First-principles data

Crystal & Symmetry & System & Method & Remark & Result & experiment \\
\hline
orthorhombic AgNbWAl9 & Fmm2, no. 42 & - & PET-OMAD-S (machine-learned potential) & - & lowest q = 0 optical phonon frequency ν_opt (minus sign if imaginary) -56.84 1/cm & - \\
orthorhombic Sc3AlSi2 & Immm, no. 71 & - & SevenNet-0 (machine-learned potential) & without LO-TO splitting & highest optical phonon frequency at Γ 314 1/cm & - \\
HfRhNiCu & Pmmm & - & PET-OMat-S (machine-learned potential) & - & lowest q = 0 optical phonon frequency ν_opt (minus sign if imaginary) 126.9 1/cm & - \\
tetragonal Hg2GeSiAs4 & I-42m, no. 121 & - & PET-MAD-S 1.6 (machine-learned potential) & - & modulus of rigidity (Hill average) 28.38 GPa; VRH Young's modulus 74.38 GPa; elastic stiffness c11 87.48 GPa; elastic stiffness c12 53.09 GPa; elastic stiffness c13 52.38 GPa; elastic stiffness c33 97.91 GPa & - \\
trigonal AlSiO3 & P-31m, no. 162 & - & HSE06 & - & volume 10.7 Å³ per atom & - \\
LiCuIn2Te2Se2 & Fmm2 & - & PBEsol & - & bulk modulus B 41 GPa & - \\
monoclinic Cd2HgAsI3 & Pm, no. 6 & - & PET-OMAD-S (machine-learned potential) & - & bulk modulus B 15 GPa & - \\
CdIn2SeTe3 & P1 & - & r2SCAN & - & ε(0) 11.2 & - \\
rhombohedral perovskite LAO & - & +1% uniaxial strain along [11-20] & PET-MAD-S 1.6 (machine-learned potential) & - & volume 10.9 Å³ per atom & unstrained LaAlO3 (R-3c): volume 11.05 Å³/atom (diffraction) \\
CdZn3S2Te2 & R3m & - & r2SCAN & - & unit cell dimension a 4.130 Å; c 41.14 Å; ρ 5.146 g/cm^3; mean NN distance 2.466 Å & - \\
orthorhombic MoWO6 & Pma2, no. 28 & - & PBEsol & - & highest Γ-point phonon frequency of the simulation cell 1018 1/cm & - \\
chalcopyrite copper indium sulfide & - & - & SOGGA & - & volume 20.5 Å³ per atom & volume 21.04 Å³/atom (diffraction) \\
monoclinic In2B3As4Sb & Cm, no. 8 & - & LDA & - & ΔH_f 0.18 eV per atom & - \\
monoclinic IrAgCu3 & Cm, no. 8 & +1.2% biaxial strain in the (001) plane & PBEsol & - & N(E) within ~0.2 eV of E_F 0.540 states/eV per atom; E_strained − E_unstrained 4.480 meV atom⁻¹; direction-averaged in-plane stress σ_ip (positive for tension) 4.351 GPa & - \\
CsNdS2 & P63/mmc & -3% biaxial strain in the (0001) plane & PBEsol+SOC & - & total magnetic moment per atom 0.74 μ_B/atom & - \\
triclinic Ag4Sn2S2Te3Se & P1, no. 1 & - & r2SCAN & - & ΔH_f -0.22 eV per atom & - \\